DFT results

* yttrium bismuth telluride Y₃Bi₂Te [#164]: r2SCAN+rVV10 D_calc 7.37 g cm⁻³, ΔE vs. competing phases 8 meV atom⁻¹, cohesive energy per atom 4.73 eV per atom, total density of states (TDOS) at E_F 0.31 per eV per atom
* Ge(SeO3)2 [P21/c]: hybrid DFT (HSE06) phonon thermal conductivity along a at room temperature from the BTE with HSE06 force constants 13.19 W m-1 K-1, κ_ph,b (300 K, HSE06 BTE) 6.54 W m-1 K-1, c-axis lattice thermal conductivity at room temperature from the Boltzmann transport equation with HSE06 9.98 W m-1 K-1, phonon MFP at 50% of cumulative κ_L at room temperature from the HSE06 Boltzmann transport equation 57.5 nm, κ_L,avg (300 K, isotopically pure, BTE, HSE06) 9.63 W m-1 K-1, fraction of the scattering of heat-carrying phonons arising from four-phonon (4ph) processes in an HSE06 Boltzmann transport calculation at room temperature 7.9 %
* intermetallic TaSn₂ [#70]: DFT (r2SCAN) net magnetization 0.00 μB/atom
* intermetallic NaMg₄Sn₂ [#136], (311) surface plane: DFT (r2SCAN) surface energy per unit area 0.64 J/m²
* InZrS2 [P-3m1]: DFT (r2SCAN) bulk modulus B 37 GPa
* monazite-type YPO₄: DFT (r2SCAN) r2SCAN-BTE κ_l ∥ a at room temperature 3.94 W m-1 K-1, lattice thermal conductivity along the b axis at room temperature (BTE, r2SCAN) 3.81 W m-1 K-1, phonon thermal conductivity along the c axis at room temperature from r2SCAN Boltzmann transport calculations 3.71 W m-1 K-1, κ-weighted median phonon MFP (r2SCAN, BTE, 300 K) 15.5 nm, mean κ_lat at room temperature with no phonon–isotope scattering (r2SCAN phonon BTE) 3.72 W m-1 K-1, r2SCAN BTE 4ph share of heat-carrying phonon scattering at room temperature 9.6 % [experiment: YPO4 (I41/amd): thermal conductivity 12.02 W/(m K) (polycrystal, 98% dense, 293 K, from thermal diffusivity and specific heat)]
* copper mercury aluminum selenide CuHg₂AlSe₄ [#121]: r2SCAN+rVV10 D_calc 6.73 g cm⁻³, ΔE vs. competing phases 21 meV atom⁻¹, cohesive energy per atom 3.00 eV per atom
* intermetallic CaCuIn₂ [#63], (130) surface plane: DFT (r2SCAN) vacuum work function 3.60 eV
* strontium calcium germanide Sr₃CaGe₈ [#155], (112̄0) surface plane: DFT (r2SCAN) surface energy per unit area 0.66 J/m²
* lithium tin phosphide LiSnP [#186]: r2SCAN+rVV10 with the gap of HSE06, with independent particles film extinction coefficient at 193 nm 2.56, n (film, λ = 193 nm) 1.05
* intermetallic NiRu₃ [#194], (101̄1) surface plane, ISPIN = 1: DFT (r2SCAN) surface energy per unit area 2.95 J/m²
* Ga₄TeSe₃ [#8]: r2SCAN+rVV10 theoretical direct band gap 1.15 eV